Simulation summary

- intermetallic MgMn2Rh3 (space group P4/mmm), (110)-oriented surface, 8.5 Å thin film: PBEsol magnetic moment per atom 1.27 μB per atom
- tantalum titanium carbide (TaTi3C4) (space group Pm-3m): HSE06 electronic density of states near the Fermi level (within about 0.4 eV) 0.193 states/eV per atom
- intermetallic Pt4PdZn5 (space group P4/mmm), (110)-oriented surface, 6.0 Å thin film: r²SCAN specific surface energy 1.68 J/m²
- Ti2Al3 (space group I4/mmm), (100) surface, 5.6 Å film: r²SCAN electronic density of states near the Fermi level (within about 0.2 eV) 0.785 states/eV per atom
- Be3Mn4Si3O12S (space group P-43n): PBEsol (remark: not the ground state) magnetic moment per atom 0.87 μB per atom
- VMo (space group Fd-3m), (110) surface, 12.9 Å film: r²SCAN WF 4.69 eV
- Bi2Sb2SeTe5 (space group P2/m): r2SCAN+D3(BJ) CBM effective mass 0.11 m0
- intermetallic HfTiZn2 (space group P4/mmm), Nb_Ti center, substituted fraction x = 1/8: PBEsol substitutional energy 0.66 eV
- Sn2ZrS2Se4 (space group C2/m): HISS computed lowest direct bandgap 1.769 eV
- CdTlSbCl6 (space group P312), neutral V_Cl center, vs. pure elements, 27 atoms/cell: PET-OMat-S (machine-learned potential) formation energy 2.66 eV
- LiYbPb (space group P-6m2): PBEsol volume per atom 24.0 Å³ per atom; vs measured: volume 25.42 Å³/atom (293 K, diffraction)
- intermetallic Nb3Ir (space group Pm-3n), Ga_Ir center, x_Ga = 12.5%: HSE06 electronic density of states near the Fermi level (within about 0.4 eV) 0.532 states/eV per atom
- Ge5Si5C2 (space group P1), neutral Ge vacancy (site 4 of 5), 24-atom cell: HSE06 electronic density of states near the Fermi level (within about 0.4 eV) 0.153 states/eV per atom
- intermetallic Ru3Ir (space group P-6m2), (11-20)-oriented surface, 6.7 Å thin film: PBEsol WF 4.64 eV
- TlHfS2F (space group P21/m), (010) surface, 3.6 Å film: PBEsol conduction band minimum below the vacuum level 4.18 eV
- Hf2PtS4Se2 (space group P3m1): rVV10 G_VRH 25.58 GPa, aggregate Young's modulus Y (VRH) 63.61 GPa, elastic stiffness constant C11 137.2 GPa, elastic stiffness constant C12 32.37 GPa
- Ti4VFe5 (space group P4/mmm), (110) surface, 8.2 Å film: PBEsol WF 4.59 eV
- PtAgCu2 (space group P4/mmm), Pd substituting for Ag, 1 in 8: r²SCAN electronic density of states near the Fermi level (within about 0.4 eV) 0.396 states/eV per atom
- Al4B2N2AsP3 (space group P1): HSE06 alloy formation enthalpy from the Cm parent compounds Al2BNP2 and Al2BNAs2 -1.425 meV atom⁻¹
- titanium cobalt germanide (TiCoGe) (space group P63mc), (10-10)-oriented surface, 13.7 Å thin film: PET-OMat-S (machine-learned potential) specific surface energy 2.14 J/m²
- AuAsTe (space group P-1), neutral Ar_i center, 30-atom supercell: BEEF-vdW electronic density of states near the Fermi level (within about 0.4 eV) 0.349 states/eV per atom
- lithium beryllium arsenide (LiBeAs) (space group P63mc), (11-20)-oriented surface, 3.8 Å thin film: HISS computed band gap Eg 1.96 eV
- Hf2S3Se (space group P-3m1), freestanding sheet, 2 ML: rev-vdW-DF2 conduction band minimum below the vacuum level 5.42 eV
- V7Pt (space group I4/mmm), (100) surface, 10.5 Å film: HSE06 computed band gap Eg 0.00 eV